[r²SCAN+D3(BJ)] BrCsF3OTa (P1): computed bandgap energy = 3.6 eV
[DFT (PBEsol)] tetragonal WO3 (P4/ncc), -1% biaxial strain in the (001) plane: volume = 13 Å³ per atom [experiment: unstrained WO3 (P4/ncc): volume 13.74 Å³/atom (diffraction)]
[optB88-vdW] B3 AlAs, -3% uniaxial deformation along [110]: strain energy Es = 7.438 meV/atom, stress along the uniaxial loading direction (positive for tension) = -3.411 GPa
[mBEEF] BaBrO (C2/m) (remark: doubtful): electron band mass = 1.25 m_e
[SG4] AlO6Sr2W (Fm-3m): electronic density of states near the Fermi level (within about 0.4 eV) = 0.410 states/eV per atom
[PET-OMAD-S (machine-learned potential)] CaMgScIn (F-43m): volume = 25 Å³ per atom
[RS-DDH] GeKMg3P4Rb (P2), +2.4% uniaxial deformation along [001]: computed minimum direct band gap = 2.265 eV
[HSE06 hybrid DFT] Al5N6Sc (P3m1), under biaxial strain of +1.5% in the (0001) plane: computed bandgap energy = 4.2 eV
[DFT (PBEsol)] CaLa2GeN (P4/mmm), on the lattice of CaLa2SnN: electronic density of states near the Fermi level (within about 0.2 eV) = 0.483 states/eV per atom
[r2SCAN meta-GGA] fluorite-type AuIn2: bulk elastic modulus = 67 GPa
[SevenNet-0 (machine-learned potential)] PdAuAgIn (I-4m2), -3.6% biaxial strain in the (100) plane, other dimensions held (remark: without LO-TO splitting): highest optical phonon frequency at Γ = 171 cm-1
[r2SCAN meta-GGA] HgMn3Te4 (R3m) (remark: not the ground state): electron band mass = 0.06 m_e
[vdW-DF-cx] Mg2N4TaV (P2/m), with the lattice vectors of Mg2TiTaN4: total magnetic moment per atom = 0.2 μB/atom
[SOGGA] Ag2ZnSnTe4 (I-4): volume = 31 Å³ per atom
[DFT (PBEsol)] BeCd2PbS4 (I-42m) (remark: doubtful: the cell is unstable against strain in DFT): elastic stiffness coefficient c11 = 92.63 GPa, elastic stiffness coefficient c12 = 57.47 GPa, elastic stiffness coefficient c13 = 53.28 GPa, elastic stiffness coefficient c33 = 49.40 GPa, elastic stiffness coefficient c44 = 21.27 GPa
[PET-MAD-S 1.6 (machine-learned potential)] CrMgO6Pb2 (I4/m): volume = 12 Å³ per atom
[MACE-MPA-0 (machine-learned potential)] Mn3Pb (P4mm) (remark: doubtful): volume = 16 Å³ per atom
[DFT (PBEsol)] LaPt2Sc (Amm2), with the lattice vectors of LaYPt2: electronic density of states near the Fermi level (within about 0.2 eV) = 0.739 states/eV per atom, average band velocity magnitude at EF = 3.819 10⁵ m/s
[PBEsol+DMFT] PdPt2Sb2 (R-3m), +1% uniaxial deformation along [1-100]: largest long-lived d-shell local moment in the paramagnetic state = 0.000 μB, instantaneous d-shell moment (maximum over sites) = 0.710 μB, quasiparticle mass enhancement = 1.006
[DFT (PBEsol)] SrZrN2 (R-3m): highest Γ-point phonon frequency of the simulation cell = 586.8 cm-1
[SCAN] A15 GeMo3: electronic density of states near the Fermi level (within about 0.4 eV) = 0.473 states/eV per atom
[PET-OMat-S (machine-learned potential)] HfTi2N2 (Immm), at 5 GPa: lowest optical-branch frequency at the BZ center (negative for an imaginary mode) = 119.2 cm-1
[r²SCAN+D3(BJ)] S3Se2TeZr3 (Cm), under biaxial strain of -1.5% in the (001) plane: unit-cell parameter a = 19.20 Å, lattice constant b = 3.705 Å, c-axis lattice parameter = 6.297 Å, density = 4.864 g cm⁻³, average nearest-neighbor distance ⟨dNN⟩ = 2.605 Å, minimum first-shell distance around Se = 2.652 Å
[r²SCAN0] YScO3 (Imma), at 5 GPa: computed bandgap energy = 6.5 eV [experiment: YScO3 (phase not stated): band gap 5.8 eV (film, co-sputtered on Ge)]
[HSE06 hybrid DFT] Sc4TiVNi6 (C2/m): lowest optical-branch frequency at the BZ center (negative for an imaginary mode) = 33.44 cm-1
[MN12-SX] As2Cu2PbSr (P-3m1): computed bandgap energy = 0.0 eV
[DFT (PBEsol)] LaPtRhY (Amm2) (remark: without LO-TO splitting): highest optical phonon frequency at Γ = 148 cm-1
[HSE06 hybrid DFT] MnV4W (F-43m): computed bandgap energy = 0.0 eV
[r2SCAN meta-GGA] BeCd2STe2 (P6_3mc), with the lattice vectors of BeZn2STe2: computed minimum direct band gap = 1.018 eV
[HSE06 hybrid DFT] ordered Hf0.5Zr0.5O2 (Cmmm), 3 GPa: computed minimum direct band gap = 5.244 eV
[HSE06 hybrid DFT] Hg2STe2Zn (Cm): computed bandgap energy = 0.5 eV
[DFT (PBEsol)] Nb3Pt2V3 (R32) (remark: doubtful): ρph(300 K) in the ab plane = 240.4 micro-ohm cm, c-axis electron-phonon resistivity at room temperature = 231.5 micro-ohm cm, λe-ph = 1.816, mean free path of electrons at room temperature = 0.705 nm